Task: estimate the MACE-MPA-0 (machine-learned potential) result for MgBi2S6 [C2/m].
Answer: average volume per atom 24.7 Å³/atom

Task: estimate the AM05 result for LuOH [R-3m].
Answer: average volume per atom 11.6 Å³/atom

Q: What does r²SCAN give for AcLu3O6 [Cm]?
A: The average volume per atom is 14.2 Å³/atom.

Task: estimate the LDA result for zinc monoxide [F-43m] (under uniaxial strain of +2.4% in the [001] direction).
Answer: average volume per atom 11.4 Å³/atom
In the lab, unstrained ZnO (P63mc) shows a volume of 11.90 Å³/atom (293 K, diffraction).

Task: estimate the PBEsol result for Ag3AsO4 [R3c].
Answer: average volume per atom 14.2 Å³/atom
Experiment gives Ag3AsO4 (P-43n) a volume of 14.31 Å³/atom (diffraction).

Q: What does LDA give for FeNbF6 [Fm-3m] (+0.5% (001) biaxial strain)?
A: The average volume per atom is 15.4 Å³/atom.
Experimentally, unstrained FeNbF6 (R-3) has a volume of 14.92 Å³/atom (diffraction).

Q: What does optPBE-vdW give for PbBrI [P21/m]?
A: The average volume per atom is 41.6 Å³/atom.

Task: estimate the Stillinger-Weber (force field) result for Cd2SSe [P-4m2] (+3% (110) biaxial strain).
Answer: average volume per atom 27.2 Å³/atom

Task: estimate the r²SCAN result for Zn2Cd2OTe3 [C2].
Answer: average volume per atom 26.0 Å³/atom

Task: estimate the HSE12s+SOC result for cubic perovskite BaMoO3 [Pm-3m] (-1% uniaxial strain along [111]).
Answer: average volume per atom 12.8 Å³/atom

Task: estimate the HSE06 result for Zr2BiSb [R3m].
Answer: average volume per atom 25.3 Å³/atom

Q: What does r²SCAN give for Al4AsBi3 [R3m]?
A: The average volume per atom is 29.7 Å³/atom.